[PBEsol] Hf2N2S (P-3m1): static εr = 23
[PBE] Hf4CrN5 (I4/m), -1% (001) biaxial strain: electronic DOS in a window of about ±0.2 eV centered on the Fermi energy = 0.366 states/eV per atom, DOS spin polarization near EF = 17.53 %, highest spin magnetic moment among all atomic sites = 2.829 μB
[PBE] BiSmCuO4 (I4mm), +1.6% uniaxial strain along [100]: lattice constant c = 12.61 Å, mass per unit volume = 8.227 g/cm^3, mean nearest-neighbor separation = 2.165 Å, shortest Cu–neighbor distance in the first coordination shell = 1.955 Å, longest Cu–neighbour distance in the first coordination sphere = 2.002 Å, strain averaged over the two transverse directions = -0.613 %
[PBE] Ca2Ni7P4 (Pmn2_1): highest spin magnetic moment among all atomic sites = 0.000 μB
[PBE0@PBE] fluorite CdF2 (Fm-3m), +1% biaxial strain in the (111) plane: theoretical minimum direct band gap = 6.237 eV; vs lab value: unstrained CdF2 (Fm-3m): smallest direct gap = 8.7 eV
[HSE06@PBE] NaLi2F3 (I4/mmm), +2% strain along [001], no Poisson relaxation: theoretical minimum direct band gap = 9.358 eV
[rigid-ion Morse (force field)] TiSi2O6 (C222), C222-ordered, unlike-pair fraction 67%: mean atomic volume = 16 A^3/atom
[optB88-vdW] LaOH (Fddd): reciprocal of the direction-averaged inverse hole effective mass = 1.139 mₑ
[r2SCAN+rVV10] Pt4S3Se5 (P3m1): theoretical energy gap = 0.0 eV
[PW91] Mg3Zn5O8 (P3m1): theoretical minimum direct band gap = 1.384 eV
[PBE0] Al3PAsSb (Cm), +3% biaxial strain in the (001) plane: theoretical minimum direct band gap = 2.297 eV
[SevenNet-l3i5 (machine-learned potential)] AgCu2Al (P3m1), at 5 GPa: mean atomic volume = 14 A^3/atom
[PBEsol] InGa6AlN8 (Pm): shortest In–neighbor distance in the first coordination shell = 2.093 Å, longest In–neighbour distance in the first coordination sphere = 2.136 Å
[PBE] RhCoCuNi (Pmm2), Pmm2 order with 50% unlike pairs: mean atomic volume = 12 A^3/atom
[PBE] TbFeAl (Amm2): ΔEf = -0.3 eV per atom
[PBEsol] Ga6AsSb5 (Cm), -1% biaxial strain in the (001) plane: ΔE vs. the undeformed cell = 2.187 meV/atom, average in-plane stress (σxx + σyy)/2 (tensile > 0) = -1.194 GPa
[PBEsol] LuScO3 (R3m), +3% uniaxial strain along [0001]: mean atomic volume = 13 A^3/atom
[PET-OMat-S (machine-learned potential)] YRu2P2 (I4/mmm): mean atomic volume = 16 A^3/atom
[PW91] VTaC2 (P4/mmm): B0 = 313 GPa
[r2SCAN] K3LiCr2O8 (P-3m1): theoretical minimum direct band gap = 3.112 eV
[MACE-MPA-0 (machine-learned potential)] In2O (Pn-3m): mean atomic volume = 22 A^3/atom
[PET-OMat-S (machine-learned potential)] Na2Zn2CSe (P4mm), -1.5% [110] uniaxial strain: ΔE vs. the undeformed cell = 1.096 meV/atom, uniaxial stress σ (positive in tension) = -1.254 GPa
[SevenNet-0 (machine-learned potential)] SiO2 (I41/amd): mean atomic volume = 9 A^3/atom; vs lab value: SiO2 (P3221): volume = 12.58 Å³/atom (298 K, diffraction)
[r2SCAN] La2NiSiSe6 (P4/mmm): electronic DOS in a window of about ±0.2 eV centered on the Fermi energy = 0.375 states/eV per atom